Zn8S5Se2Te [P3m1], +0.75% biaxial strain in the (0001) plane by hybrid DFT (HSE06) -> calculated lowest direct bandgap 1.218 eV, optical transition energy (median) 6.698 eV
orthorhombic Hg2CdO3 [No. 36], on the lattice of Hg2ZnO3 by hybrid DFT (HSE06) -> calculated lowest direct bandgap 0.926 eV
cubic SrHfO3 [Pm-3m] by DFT (PBEsol) -> calculated lowest direct bandgap 3.970 eV; vs measured: SrHfO3 (Pnma): band gap = 6.1 eV (film, spectroscopic ellipsometry)
CdSnO3 [R-3], on the lattice of MgSnO3 by DFT (r2SCAN) -> calculated lowest direct bandgap 2.573 eV; vs measured: unstrained CdSnO3 (ilmenite, R-3): band gap = 3.07 eV
monoclinic Sn3HfSSe7 [No. 8] by GW (G₀W₀@r²SCAN) -> calculated lowest direct bandgap 1.112 eV
orthorhombic germanium(II) selenide, -3% biaxial strain in the (001) plane by DFT (LDA) -> calculated lowest direct bandgap 0.876 eV; vs measured: unstrained GeSe (Pnma): smallest direct gap = 1.15 eV (single crystal, room-temperature absorption)
triclinic C56H62Si2 [No. 2] by DD-r²SCANH -> calculated lowest direct bandgap 2.667 eV
tetragonal Cs2Sr2PAs [No. 99], -0.75% biaxial strain in the (001) plane by PBE0 -> calculated lowest direct bandgap 2.592 eV
trigonal Pb2CdBr6 [No. 162], -1.5% uniaxial strain along [11-20] by LDA (VWN) -> calculated lowest direct bandgap 2.591 eV
C8H6I2N2 [Pca21] by DD-r²SCANH -> calculated lowest direct bandgap 4.485 eV
9R-barium metasilicate by hybrid DFT (HSE06) -> calculated lowest direct bandgap 5.672 eV, harmonic mean of the directional hole effective masses 1.853 m_0
TeBr [C2/m], +3.38% shear strain between [010] and [100] by DFT (LDA) -> calculated lowest direct bandgap 0.829 eV